{"compound": "Hf3Zr3Mo4N6S8Br4F2", "space_group": "#143", "method": "r²SCAN", "V/N [A^3/atom]": 19.2}
{"compound": "HfSnN2", "space_group": "#160", "method": "r²SCAN+rVV10", "V/N [A^3/atom]": 15.4}
{"compound": "Tb2Ge2O7", "space_group": "P41212", "method": "r²SCAN", "V/N [A^3/atom]": 13.2, "experiment": "volume 13.32 Å³/atom (diffraction)"}
{"compound": "Zr2Ge2SbTe", "space_group": "P4/nmm", "method": "r²SCAN+rVV10", "V/N [A^3/atom]": 21.8}
{"compound": "Cs2SrP2O6", "space_group": "R-3m", "method": "r²SCAN", "V/N [A^3/atom]": 17.6}
{"compound": "Mg2CoNiIr2", "space_group": "#40", "method": "r²SCAN", "V/N [A^3/atom]": 14.5}
{"compound": "TlY(C2O4)2·4H2O", "space_group": "#88", "method": "r²SCAN", "V/N [A^3/atom]": 11.5}
{"compound": "Ge3Te4", "space_group": "#166", "method": "r²SCAN+rVV10", "V/N [A^3/atom]": 27.2}
{"compound": "Ba2MoO3F4", "space_group": "Cc", "method": "r²SCAN", "V/N [A^3/atom]": 15.7}
{"compound": "V2W15In2", "space_group": "P4/mmm", "method": "r²SCAN", "V/N [A^3/atom]": 16.7}
{"compound": "TlCuZn6Be6S14", "space_group": "#146", "method": "r²SCANh", "V/N [A^3/atom]": 17.6}
{"compound": "alpha-platinum dioxide", "space_group": "#164", "method": "optB86b-vdW", "V/N [A^3/atom]": 11.7}